Calculated properties

With r2SCAN+rVV10, we obtain for ordered HgS$_{0.5}$Te$_{0.5}$ [R3m] an electronic DOS in a window of about ±0.2 eV centered on the Fermi energy of 0.054 states/eV per atom.
Calculations on SnGePb$_3$ [R3m] with DFT-PBEsol yield an electronic DOS in a window of about ±0.2 eV centered on the Fermi energy of 0.228 states/eV per atom.
Calculations on Mg$_2$ScTa [Pmm2] with vdW-DF2 yield an electronic DOS in a window of about ±0.2 eV centered on the Fermi energy of 0.924 states/eV per atom.
Calculations on CaMnBi$_2$ [P4/nmm] ((100) biaxial strain, ε = +2.4%) with DFT (LDA) yield an electronic DOS in a window of about ±0.2 eV centered on the Fermi energy of 0.294 states/eV per atom and a max. atomic spin moment m$_s$ of 4.168 μB. When unstrained CaMnBi2 (P4/nmm) is measured, the ordered moment is 3.68 μB (single crystal, for Mn, 50 K, single-crystal neutron diffraction).
With DFT (LDA), we obtain for InGaCuO$_4$ [R3m] an electronic DOS in a window of about ±0.2 eV centered on the Fermi energy of 0.226 states/eV per atom, a spin polarisation in the vicinity of the Fermi level of -94.58 % and a max. atomic spin moment m$_s$ of 0.598 μB.
Calculations on ordered InP$_{0.5}$Sb$_{0.5}$ [P3m1] ((10$\bar{1}$0) biaxial strain, ε = -2.4%) with DFT-PBEsol yield an electronic DOS in a window of about ±0.2 eV centered on the Fermi energy of 0.049 states/eV per atom, an elastic strain energy of 11.33 meV/atom and a mean in-plane normal stress in the tension-positive convention of -2.386 GPa.
With DFT (r2SCAN), we obtain for NiMnFe₂B₄ [Pm] an electronic DOS in a window of about ±0.2 eV centered on the Fermi energy of 0.298 states/eV per atom, a spin polarisation in the vicinity of the Fermi level of -19.62 % and a max. atomic spin moment m$_s$ of 1.992 μB.
With DFT-PBEsol, we obtain for TiNb$_2$CN$_2$ [P3m1] an electronic DOS in a window of about ±0.2 eV centered on the Fermi energy of 0.429 states/eV per atom, a VRH shear modulus G of 165.1 GPa, an E$_{VRH}$ of 420.8 GPa, a second-order elastic constant C$_{11}$ of 522.9 GPa, a second-order elastic constant C$_{12}$ of 167.8 GPa and a second-order elastic constant C$_{13}$ of 240.7 GPa.
Calculations on MoNbSi$_2$ [R$\bar{3}$m] (lattice fixed to that of TaNbSi$_2$) with DFT (r2SCAN) yield an electronic DOS in a window of about ±0.2 eV centered on the Fermi energy of 0.872 states/eV per atom and a ⟨v$_F$⟩ of 3.922 10⁵ m/s.
Calculations on ordered Sn$_{0.5}$Ge$_{0.5}$ [I$\bar{4}$m2] (+3.6% axial strain along [110] at fixed cross-section) with SCAN yield an electronic DOS in a window of about ±0.2 eV centered on the Fermi energy of 0.468 states/eV per atom and a ⟨v$_F$⟩ of 12.37 10⁵ m/s.
Calculations on IrSn$_2$ [Fm$\bar{3}$m] with DFT-PBEsol yield an electronic DOS in a window of about ±0.2 eV centered on the Fermi energy of 0.445 states/eV per atom, a ⟨v$_F$⟩ of 7.433 10⁵ m/s, a VRH shear modulus G of 36.50 GPa, an E$_{VRH}$ of 100.0 GPa, a second-order elastic constant C$_{11}$ of 183.1 GPa and a second-order elastic constant C$_{12}$ of 101.4 GPa.
With DFT-PBEsol, we obtain for TaPd$_5$ [F$\bar{4}$3m] (lattice fixed to that of HfPd$_5$) an electronic DOS in a window of about ±0.2 eV centered on the Fermi energy of 0.501 states/eV per atom.
With optB88-vdW, we obtain for Pm [Fm-3m] an electronic DOS in a window of about ±0.2 eV centered on the Fermi energy of 1.383 states/eV per atom, a ⟨v$_F$⟩ of 4.509 10⁵ m/s, a VRH shear modulus G of 21.25 GPa, an E$_{VRH}$ of 54.72 GPa, a second-order elastic constant C$_{11}$ of 59.35 GPa and a second-order elastic constant C$_{12}$ of 34.67 GPa.
Calculations on HfNbTi$_2$Si$_4$ [Pmmm] (under 4 GPa) with DFT (LDA) yield an electronic DOS in a window of about ±0.2 eV centered on the Fermi energy of 0.556 states/eV per atom.
Calculations on ordered Zr$_{0.5}$Ti$_{0.5}$NiSi$_2$ [Pm] with DFT-PBEsol yield an electronic DOS in a window of about ±0.2 eV centered on the Fermi energy of 0.326 states/eV per atom.
With DFT-PBE, we obtain for ZrSnTe [P4/nmm] an electronic DOS in a window of about ±0.2 eV centered on the Fermi energy of 0.255 states/eV per atom, a VRH shear modulus G of 53.42 GPa, an E$_{VRH}$ of 132.0 GPa, a second-order elastic constant C$_{11}$ of 138.3 GPa, a second-order elastic constant C$_{12}$ of 66.59 GPa and a second-order elastic constant C$_{13}$ of 43.61 GPa.
Calculations on Fe$_7$Co [Pmmm] with DFT-PBE (remark: doubtful) yield an electronic DOS in a window of about ±0.2 eV centered on the Fermi energy of 1.227 states/eV per atom, a spin polarisation in the vicinity of the Fermi level of -0.59 % and a max. atomic spin moment m$_s$ of 1.864 μB.
With DFT (r2SCAN), we obtain for Ba$_2$BiNbO$_6$ [P4/mmm] (under 10 GPa) an electronic DOS in a window of about ±0.2 eV centered on the Fermi energy of 0.131 states/eV per atom.
Calculations on TaVC [P$\bar{3}$m1] with DFT-PBEsol yield an electronic DOS in a window of about ±0.2 eV centered on the Fermi energy of 0.383 states/eV per atom.
Calculations on ordered Si$_{1.5}$Ge$_{0.5}$C [Imm2] with DFT-PBEsol yield an electronic DOS in a window of about ±0.2 eV centered on the Fermi energy of 0.134 states/eV per atom.
Calculations on hcp Re with optB88-vdW yield an electronic DOS in a window of about ±0.2 eV centered on the Fermi energy of 0.883 states/eV per atom and a ⟨v$_F$⟩ of 5.504 10⁵ m/s.
With DFT-PBEsol, we obtain for Hf$_2$Nb$_3$C$_2$N$_3$ [C2/m] (applied [010]–[100] shear of +4.5%) an electronic DOS in a window of about ±0.2 eV centered on the Fermi energy of 0.362 states/eV per atom, an elastic strain energy of 16.99 meV/atom and a shear component of the stress tensor of 10.81 GPa.
Calculations on NbC [P$\bar{6}$m2] (lattice fixed to that of NbN) with DFT-PBEsol yield an electronic DOS in a window of about ±0.2 eV centered on the Fermi energy of 0.708 states/eV per atom and a ⟨v$_F$⟩ of 4.176 10⁵ m/s.
With DFT-PBE, we obtain for SbBN$_2$ [P3m1] (under 4 GPa) an electronic DOS in a window of about ±0.2 eV centered on the Fermi energy of 0.236 states/eV per atom and a ⟨v$_F$⟩ of 4.581 10⁵ m/s.
Calculations on TiYO$_3$ [P3m1] (under 10 GPa) with DFT (LDA) yield an electronic DOS in a window of about ±0.2 eV centered on the Fermi energy of 0.461 states/eV per atom, a spin polarisation in the vicinity of the Fermi level of 74.51 % and a max. atomic spin moment m$_s$ of 0.937 μB. In experiments on TiYO3 (Pnma) at ambient pressure, the ordered moment is 0.753 μB (for Ti, 2 K, neutron powder diffraction).
With DFT (LDA), we obtain for MnFeSe$_2$ [P$\bar{4}$m2] ((001) biaxial strain, ε = -1.2%) an electronic DOS in a window of about ±0.2 eV centered on the Fermi energy of 0.876 states/eV per atom, a ⟨v$_F$⟩ of 2.184 10⁵ m/s, a spin polarisation in the vicinity of the Fermi level of -25.45 % and a max. atomic spin moment m$_s$ of 1.101 μB.
Calculations on WMo2C3 [P-6m2] (at 6 GPa) with DFT (LDA) yield an electronic DOS in a window of about ±0.2 eV centered on the Fermi energy of 0.189 states/eV per atom.
With DFT (r2SCAN), we obtain for Ta2Cr2TiC5 [I4/mmm] (on the lattice of Ta2W2TiC5) an electronic DOS in a window of about ±0.2 eV centered on the Fermi energy of 0.365 states/eV per atom, a spin polarisation in the vicinity of the Fermi level of 57.49 % and a max. atomic spin moment m$_s$ of 2.533 μB.
Calculations on Hf$_2$TiCN$_2$ [Imm2] (lattice fixed to that of Hf$_2$ZrCN$_2$) with LAK yield an electronic DOS in a window of about ±0.2 eV centered on the Fermi energy of 0.330 states/eV per atom.
Calculations on Hf$_2$AuCuSi$_4$ [P$\bar{4}$m2] with DFT-PBE yield an electronic DOS in a window of about ±0.2 eV centered on the Fermi energy of 0.400 states/eV per atom.
With DFT (r2SCAN), we obtain for VZrCN [P3m1] an electronic DOS in a window of about ±0.2 eV centered on the Fermi energy of 0.391 states/eV per atom, a ⟨v$_F$⟩ of 3.627 10⁵ m/s, a spin polarisation in the vicinity of the Fermi level of 18.57 % and a max. atomic spin moment m$_s$ of 0.675 μB.
Calculations on Ag2BaSnS4 [C2/m] with DFT (LDA) (remark: doubtful) yield an electronic DOS in a window of about ±0.2 eV centered on the Fermi energy of 0.322 states/eV per atom.